Computed values

Within r²SCAN, Ca2CoRh2Ir2B4 (Fmmm) is found to have a quadrupole coupling size (B) of 1.04 MHz and a highest NQR line (B) of 0.570 MHz.

Within r²SCAN, Cs2ScU3O12 (R-3m, #166) is found to have a quadrupole coupling size (Sc) of 5.35 MHz and a highest NQR line (Sc) of 1.15 MHz.

C18H20B2F6MnN12Sb (P-1, #2) was studied in r²SCAN+rVV10, where its quadrupole coupling size (Sb) equals 5.78 MHz, its highest NQR line (Sb) equals 1.55 MHz, its field gradient Vzz (B) equals -1.56 ×10²¹ V/m², its field gradient's asymmetry (B) equals 0.03, its quadrupole coupling size (B) equals 1.53 MHz and its highest NQR line (B) equals 0.767 MHz.

Mg2Pd9Bi (P4/mmm, #123) was studied in r²SCAN, where its quadrupole coupling size (Bi) equals 62.3 MHz and its highest NQR line (Bi) equals 10.4 MHz.

TaV2N (C2/m, #12) was studied in r²SCAN, where its quadrupole coupling size (V) equals 3.51 MHz, its highest NQR line (V) equals 0.737 MHz, its field gradient Vzz (N) equals -1.13 ×10²¹ V/m², its field gradient's asymmetry (N) equals 0.21, its quadrupole coupling size (N) equals 0.558 MHz and its highest NQR line (N) equals 0.448 MHz.

LaPt3Al2 (Cmcm) was studied in r²SCAN, where its quadrupole coupling size (Al) equals 6.17 MHz and its highest NQR line (Al) equals 1.73 MHz.

Ag3Zn3Al (P63/m, #176) was studied in r²SCAN, where its quadrupole coupling size (Al) equals 2.48 MHz and its highest NQR line (Al) equals 0.745 MHz.

Within r²SCAN, paraelectric lithium niobate (R-3c, #167) is found to have a quadrupole coupling size (Nb) of 4.18 MHz, a highest NQR line (Nb) of 0.697 MHz, a field gradient Vzz (O) of 1.11 ×10²¹ V/m², a field gradient's asymmetry (O) of 0.20, a quadrupole coupling size (O) of 0.690 MHz and a highest NQR line (O) of 0.205 MHz. In experiments on LiNbO3 (R3c), the quadrupole coupling is 22.02 MHz (for Nb, for ⁹³Nb).

BaLaCdTaO6 (Cm, #8) was studied in r²SCAN, where its quadrupole coupling size (La) equals 50.2 MHz, its highest NQR line (La) equals 10.6 MHz, its field gradient Vzz (Cd) equals -2.02 ×10²¹ V/m², its field gradient's asymmetry (Cd) equals 0.20, its field gradient Vzz (Ta) equals -3.86 ×10²¹ V/m² and its field gradient's asymmetry (Ta) equals 0.34.

CuZrSnS4 (Imma, #74) was studied in r²SCAN, where its quadrupole coupling size (Zr) equals 12.1 MHz, its highest NQR line (Zr) equals 3.46 MHz, its field gradient Vzz (Sn) equals 2.23 ×10²¹ V/m² and its field gradient's asymmetry (Sn) equals 0.48.

TaOSe (P21/c, #14) was studied in r²SCAN+rVV10, where its quadrupole coupling size (O) equals 1.63 MHz, its highest NQR line (O) equals 0.474 MHz, its field gradient Vzz (Se) equals 8.08 ×10²¹ V/m² and its field gradient's asymmetry (Se) equals 0.27.

PaTc2Al (P4/mmm, #123) was studied in r²SCAN, where its quadrupole coupling size (Al) equals 3.62 MHz and its highest NQR line (Al) equals 1.09 MHz.

Within r²SCAN+U, Ba2CoUO6 (Fm-3m) is found to have a quadrupole coupling size (Co) of 98.0 MHz, a highest NQR line (Co) of 21.0 MHz, a field gradient Vzz (O) of 2.29 ×10²¹ V/m², a field gradient's asymmetry (O) of 0.11, a quadrupole coupling size (O) of 1.42 MHz and a highest NQR line (O) of 0.425 MHz.

C26H38Cl2N2O4Ru2 (P-1, #2) was studied in r²SCAN+rVV10, where its quadrupole coupling size (Ru) equals 80.4 MHz, its highest NQR line (Ru) equals 22.3 MHz, its field gradient Vzz (Cl) equals 15.9 ×10²¹ V/m², its field gradient's asymmetry (Cl) equals 0.10, its quadrupole coupling size (Cl) equals 31.3 MHz and its highest NQR line (Cl) equals 15.7 MHz.

Within r²SCAN, Ti4BiSb (I4mm, #107) is found to have a quadrupole coupling size (Sb) of 43.3 MHz and a highest NQR line (Sb) of 13.0 MHz.

Within r²SCAN, ZrCo4B4 (P42/n, #86) is found to have a quadrupole coupling size (Co) of 23.0 MHz, a highest NQR line (Co) of 4.76 MHz, a field gradient Vzz (B) of -0.72 ×10²¹ V/m², a field gradient's asymmetry (B) of 0.70, a quadrupole coupling size (B) of 0.706 MHz and a highest NQR line (B) of 0.381 MHz.

CaLaNiRh (Amm2, #38) was studied in r²SCAN, where its quadrupole coupling size (La) equals 12.3 MHz, its highest NQR line (La) equals 2.59 MHz, its field gradient Vzz (Ni) equals -3.14 ×10²¹ V/m², its field gradient's asymmetry (Ni) equals 0.43, its quadrupole coupling size (Ni) equals 12.3 MHz and its highest NQR line (Ni) equals 6.34 MHz.

Within r²SCAN, RbSbO(OH)4 (P-1, #2) is found to have a quadrupole coupling size (Sb) of 70.4 MHz and a highest NQR line (Sb) of 19.1 MHz.

Within r²SCAN+U, SrBi4Fe4TiO15 (Cm) is found to have a quadrupole coupling size (Ti) of 18.3 MHz and a highest NQR line (Ti) of 3.89 MHz.

SrN2 (P42/mnm) was studied in r²SCAN, where its quadrupole coupling size (N) equals 0.153 MHz and its highest NQR line (N) equals 0.140 MHz.

Within r²SCAN, ScNi4As2 (P42/mnm, #136) is found to have a quadrupole coupling size (Ni) of 4.80 MHz, a highest NQR line (Ni) of 2.41 MHz, a field gradient Vzz (As) of 4.43 ×10²¹ V/m², a field gradient's asymmetry (As) of 0.17, a quadrupole coupling size (As) of 33.3 MHz and a highest NQR line (As) of 16.7 MHz.

Within r²SCAN+rVV10, Ca6RuSb2 (P-62m, #189) is found to have a quadrupole coupling size (Sb) of 36.7 MHz and a highest NQR line (Sb) of 11.0 MHz.

Na2Au2ThTe4 (C2/m, #12) was studied in r²SCAN+rVV10, where its quadrupole coupling size (Th) equals 1025 MHz and its highest NQR line (Th) equals 283 MHz.

Ti6NbZn (P4/mmm, #123) was studied in r²SCAN, where its quadrupole coupling size (Zn) equals 5.17 MHz and its highest NQR line (Zn) equals 1.55 MHz.

Within r²SCAN, SrPd4Si2 (P42/mnm, #136) is found to have a quadrupole coupling size (Pd) of 78.8 MHz, a highest NQR line (Pd) of 23.4 MHz, a field gradient Vzz (Si) of 1.36 ×10²¹ V/m² and a field gradient's asymmetry (Si) of 0.15.

Within r²SCAN, VW5Mo2 (I4/mmm) is found to have a quadrupole coupling size (Mo) of 0.394 MHz and a highest NQR line (Mo) of 0.112 MHz.

Within r²SCAN, ZrNiIr (P63/mmc, #194) is found to have a quadrupole coupling size (Ni) of 12.7 MHz and a highest NQR line (Ni) of 6.35 MHz.

Within r²SCAN, La12Ru6Sn (Im-3, #204) is found to have a quadrupole coupling size (Ru) of 67.4 MHz, a highest NQR line (Ru) of 18.4 MHz and a field gradient Vzz (Sn) of 0.00 ×10²¹ V/m².

SrVH2O (I4/mcm) was studied in r²SCAN, where its quadrupole coupling size (V) equals 5.85 MHz, its highest NQR line (V) equals 1.25 MHz, its field gradient Vzz (O) equals 3.77 ×10²¹ V/m², its field gradient's asymmetry (O) equals 0.00, its quadrupole coupling size (O) equals 2.34 MHz and its highest NQR line (O) equals 0.701 MHz.

SrV2(PO4)2·2H2O (C2/m) was studied in r²SCAN+U, where its quadrupole coupling size (V) equals 1.99 MHz, its highest NQR line (V) equals 0.393 MHz, its field gradient Vzz (P) equals 1.37 ×10²¹ V/m² and its field gradient's asymmetry (P) equals 0.85.

ZnHfCl6 (P-31c, #163) was studied in r²SCAN+rVV10, where its quadrupole coupling size (Hf) equals 107 MHz, its highest NQR line (Hf) equals 23.0 MHz, its field gradient Vzz (Cl) equals -6.94 ×10²¹ V/m², its field gradient's asymmetry (Cl) equals 0.43, its quadrupole coupling size (Cl) equals 13.7 MHz and its highest NQR line (Cl) equals 7.06 MHz.

LaIn2Ge2 (P-3m1, #164) was studied in r²SCAN, where its quadrupole coupling size (In) equals 30.8 MHz, its highest NQR line (In) equals 5.13 MHz, its field gradient Vzz (Ge) equals -3.27 ×10²¹ V/m², its field gradient's asymmetry (Ge) equals 0.00, its quadrupole coupling size (Ge) equals 15.5 MHz and its highest NQR line (Ge) equals 2.58 MHz.